Simulation summary

Crystal	Symmetry	System	expt.	Theory	Remark	Result
a-In-Zn-O (cation ratio In:Zn = 2:1)	-	O atom (bonded to 3 In and 1 Zn; 3.33 Å from the defect) at an O vacancy holding one H (charge -1; as H on metal; the missing O was bonded to 3 In and 1 Zn; nearest metals Zn at 1.8 Å, In at 1.8 Å, In at 2.2 Å, Zn at 2.9 Å and In at 3.2 Å)	-	r²SCAN	such values missed their lab check; a learned potential made the glass; it may ionize in a larger cell; metals trap two of the electrons, and in HSE06 such forms are almost never as stable as charge +1	electric quadrupole coupling constant C_Q of the O-17 nucleus 2.45 MHz; asymmetry parameter of the nuclear quadrupole interaction 0.86
amorphous In-Zn oxide (In:Zn = 1:3)	-	O atom (neighbours Zn at 1.95 Å (which has 4 O), Zn at 1.97 Å (4 O), Zn at 1.98 Å (4 O), Zn at 2.00 Å (5 O); 2.35 Å from the defect) at interstitial H (charge 0; as H on metal; nearest metals Zn at 1.7 Å, Zn at 1.8 Å, Zn at 2.8 Å, Zn at 2.9 Å and In at 2.9 Å)	-	HSE06 on r2SCAN geometries	a learned potential made the glass; the structure isn't a minimum in HSE06; this form is never the stable one in HSE06	isotropic ¹⁷O hyperfine constant a_iso -34.5 MHz; smallest-magnitude principal value of the ¹⁷O hyperfine tensor -7.0 MHz; principal ¹⁷O HFCC (middle in magnitude) -7.1 MHz; largest-magnitude ¹⁷O A-tensor principal component -89.5 MHz
OH- and H-passivated Si(100)-2×1 (one of each per dimer, OH lining one side of the row and H the other)	-	C atom (in C2H4O2; bonded to 3 H and C) of reacted acetic acid (inserted into a surface Si-Si bond), coverage 0.85 per nm²	-	r2SCAN ΔSCF on r2SCAN+rVV10 geometries	not checked against measurements; other products may be lower	C 1s core-level shift with respect to C bound to 3 H and another C in gaseous AcOH -1.99 eV; C 1s chemical shift in the initial-state approximation, referenced to carbon bonded to 3 H and one C in the free AcOH molecule -0.15 eV; core-hole screening contribution to the C 1s binding energy shift with respect to C bound to 3 H and another C in gaseous AcOH -1.84 eV
gas-phase reaction Ru(cymene) + Si(OH)4 → RuH(OSi(OH)3)(cymene)	-	second reactant: a molecular model of a silanol, in a model with no Si-H; surface modeled: silica; cymene: p-cymene	-	ωB97X-D3(BJ) (ωB97X-V for some structures)	another of the model's groups binds in the highest saddle, which may lie too low	entropy of activation at 298 K and 1 bar relative to the separated reactants on the triplet path -179.6 J/(mol K); ΔZPVE from separated reactants to the transition state on the triplet PES -6.8 kJ mol⁻¹
CH₂C(C)C(CH₂)CH₂* dissociation to CH₂C(C)C(CH)CH₂* + H* at the (10-15) surface of ruthenium	-	-	-	r2SCAN+rVV10//rev-vdW-DF2	the same calculation in rev-vdW-DF2 missed its lab check	activation energy from the adsorbed reactant 0.84 eV
single Re adatom on a free-standing pristine 1H-WS₂ monolayer	-	at its deepest site	-	r2SCAN+rVV10	a lower state that displaces an atom of the sheet isn't counted	normal distance to the central plane of the 2D layer 1.48 Å; Bader charge on the Re atom 0.49 e; Hirshfeld moment on Re 0.32 μB; N↑ − N↓ 1 μB; shortest rhenium–sulfur distance 2.27 Å; shortest rhenium–tungsten distance 2.28 Å
amorphous In-Ga-Zn oxide (In:Ga:Zn = 1:1:4)	-	O atom (neighbours Zn at 1.97 Å (which has 5 O), In at 2.09 Å (5 O), Zn at 2.10 Å (5 O), In at 2.22 Å (5 O); 2.57 Å from the defect) at interstitial H (charge 0; as H on metal; nearest metals Zn at 1.7 Å, In at 2.0 Å, Zn at 2.7 Å, In at 2.8 Å and Zn at 3.2 Å)	-	LAK on r2SCAN geometries	a learned potential made the glass; the structure isn't a minimum in HSE06; this form is never the stable one in HSE06	isotropic ¹⁷O hyperfine constant a_iso -14.1 MHz; smallest-magnitude principal value of the ¹⁷O hyperfine tensor 2.0 MHz; principal ¹⁷O HFCC (middle in magnitude) 2.2 MHz; largest-magnitude ¹⁷O A-tensor principal component -46.6 MHz
wz-GaN:Li,Hf with 4.17% Li and 8.33% Hf as percentages of all cation sites	-	stress-free, one quasi-random Ga42Hf4Li2N48 cell, single domain	-	GGA-PBEsol	the same calculation in r2SCAN+rVV10 missed its lab check	piezoelectric coefficient d33 4.4 pm/V; piezoelectric coefficient d31 -2.1 pm/V; piezoelectric coefficient d15 -3.5 pm/V; effective piezoelectric coefficient d33,f of a clamped film along c 3.10 pm/V
beta-Si₃N₄	-	interstitial hydrogen atom, charge +1, C3 symmetry, local vibrational mode: the 2nd highest of 3, a bend or wag of H across its bond to N, 2-fold degenerate	-	HSE06 at r2SCAN's lattice	-	harmonic wavenumber ν̃ 1380 cm^-1
rhombohedral NiO	No. 166	-	formation enthalpy -239.7 kJ/mol (powder, 298 K, experimental value from Kubaschewski's thermochemical tables)	r2SCAN+rVV10//rev-vdW-DF2	not checked against measurements; open d shells are described poorly without a U	formation energy -1.25 eV per atom
tin-doped o-HfO₂ (Pbcn), dopant content 12.5% of cation sites	-	stress-free, one quasi-random Hf28Sn4O64 cell	-	GGA-PBEsol	not checked against measurements	shortest pseudocubic lattice parameter 4.896 Å; second-longest pseudocubic lattice parameter 5.199 Å; longest pseudocubic axis 5.712 Å
antipolar orthorhombic (Pbca) HfO2 with Ta on 3.12% of the cation sites and N on 1.56% of the anion sites	-	stress-free, one quasi-random Hf31TaO63N cell	-	HSE06 on r2SCAN+rVV10 geometries	not checked against measurements	energy above the polar orthorhombic phase (Pca2_1) -12.4 meV per formula unit
tetragonal P42/nmc HfO₂	-	clamped to the polar phase's (111) plane at -1% biaxial strain, in its own lowest orientation	-	r²SCAN	not checked against measurements; the atoms moved further after the cell was relaxed, which leaves some stress	average ion-clamped dielectric constant ε_∞ 4.70
zinc-blende GeSi	F-43m	ordered model, 300 K, relaxation-time approximation	-	HSE06 (partly with r2SCAN force constants) + Boltzmann transport (3- and 4-phonon and isotope scattering)	the real, disordered material conducts heat much less well	upper cutoff frequency for 10% of the cumulative phonon thermal conductivity 0.74 THz; upper cutoff frequency for 50% of the cumulative phonon thermal conductivity 2.2 THz; upper cutoff frequency for 90% of the cumulative phonon thermal conductivity 4.1 THz
hexagonal Ti	No. 194	-	-	r²SCAN	-	lattice constant a 2.936 Å; cell parameter along the c axis 4.639 Å
amorphous In-Ga-Zn-O (In:Ga:Zn = 1:2:1)	-	O atom (neighbours Ga at 1.84 Å (which has 5 O), Ga at 1.85 Å (4 O), Zn at 2.16 Å (5 O), Zn at 2.44 Å (5 O)), defect-free, quenched sample 1	-	HSE06 ΔSCF on r2SCAN geometries	not checked against measurements; a learned potential made the glass	ΔBE(O 1s) relative to the O mean in the defect-free film -0.12 eV